When titanium aluminum nitride (Ti3Al2N5) [C2/m, no. 12] is calculated with TPSS, the theoretical band gap E_g is 0.00 eV.
When a 2D form of alpha-tin monoxide [P4/nmm, no. 129] (3-layer) is calculated with DFT-PBEsol, the theoretical band gap E_g is 0.45 eV. In the lab, SnO (P4/nmm) shows an optical gap of 4.2 eV (nanostructure, 1 layer, electron energy-loss onset).
We ran DFT-r2SCAN on a sheet of AlNbN2Br2 [Pm] (2 layers) and found that its theoretical band gap E_g is 1.26 eV.
When lithium iron phosphide (LiFeP) [P4/nmm, no. 129] is calculated with DFT-PBEsol, the theoretical band gap E_g is 0.00 eV.
We ran PBE+D3 on the (100) surface plane of calcium gallium silicide (CaGa3Si) [I4mm, no. 107] (t_film = 9.0 Å) and found that its theoretical band gap E_g is 0.00 eV.
When a 2D form of hafnia [P-3m1, no. 164] (3-layer) is calculated with HSE06@PBE, the theoretical band gap E_g is 6.44 eV. In the lab, bulk HfO2 (phase not stated) shows a band gap of 5.65 eV (300 K).
When the (11-20) surface plane of intermetallic NiCuIn [P3m1, no. 156] (t_film = 10.6 Å) is calculated with DFT-PBE, the theoretical band gap E_g is 0.00 eV.
We ran r²SCAN+D3(BJ) on CdI2-type tin diselenide and found that its theoretical band gap E_g is 0.92 eV. Measurements on it find a band gap of 0.97 eV (trigonal).
When a (001)-oriented film of copper (ca. 14 Å thick, outermost copper exchanged for palladium) is calculated with r²SCAN+rVV10, the theoretical band gap E_g is 0.00 eV.
We ran GLLB-SC on the (11-20) surface plane of indium aluminum nitride (InAlN2) [P3m1, no. 156] (t_film = 8.3 Å) and found that its theoretical band gap E_g is 2.46 eV. When Al0.5In0.5N (alloy, wurtzite, P63mc) is measured, the optical gap is 2.56 eV (film, sputtered on sapphire, degenerate n-type 10^20-10^21 cm-3, Burstein-Moss shifted).
We ran DFT-PBE on the (10-10) surface plane of intermetallic LiMg2 [P-3m1, no. 164] (t_film = 10.9 Å) and found that its theoretical band gap E_g is 0.00 eV.
We ran SCAN on zinc-blende aluminum nitride and found that its theoretical band gap E_g is 3.92 eV. In the lab, it shows a band gap of 5.34 eV (zinc blende, indirect).
We ran DFT-PBEsol on the (001) surface plane of pyrite-type CdS2 (t_film = 9.4 Å) and found that its theoretical band gap E_g is 1.00 eV.
We ran PBE0 on GeSi2O6 [C222] and found that its theoretical band gap E_g is 7.10 eV.
We ran PBE0@PBE on the (11-20) surface of NaBiF4 [R-3m] (8.2 Å film) and found that its theoretical band gap E_g is 6.58 eV.
We ran DFT-HSE06 on the (11-20) surface plane of sodium bismuth sulfide [R-3m, no. 166] (t_film = 8.1 Å) and found that its theoretical band gap E_g is 2.59 eV. Measurements on NaBiS2 (alloy, Fm-3m) find a band gap of 1.4 eV (nanostructure, optical absorption).
When Al6AsP2Sb3 [Cm, no. 8] is calculated with DFT-PBEsol, the theoretical band gap E_g is 0.38 eV.
We ran HSE06@PBE on monoclinic zirconium dioxide [P21/c, no. 14] and found that its theoretical band gap E_g is 5.56 eV. Experimentally, it has a band gap of 5.5 eV.
When a 2D form of SnGeS4 [P2/m, no. 10] (3-layer) is calculated with r²SCAN+rVV10, the theoretical band gap E_g is 1.10 eV.
We ran DFT-PBEsol on sodium calcium vanadium oxide (Na2CaV4O12) [P4/nbm, no. 125] and found that its theoretical band gap E_g is 2.82 eV. Experiment gives Na2CaV4O12 (P4/nbm) a band gap of 2.92 eV (powder).
We ran DFT-PBEsol on the (11-20) surface plane of TaSiC2 [R3m, no. 160] (t_film = 8.0 Å) and found that its theoretical band gap E_g is 0.00 eV.
When Ag3VO4 [C2/c] is calculated with DFT-r2SCAN, the theoretical band gap E_g is 1.11 eV.
We ran GW (G0W0 from PBE) on Ga3AlSbPAs2 [Pm, no. 6] and found that its theoretical band gap E_g is 1.08 eV.
We ran DFT-PBE on the (100) surface plane of monoclinic gallium(III) oxide (t_film = 18.2 Å) and found that its theoretical band gap E_g is 2.02 eV. Experiment gives bulk Ga2O3 (β, C2/m) an optical gap of 4.7 eV (single crystal, (100) face, UV transmission).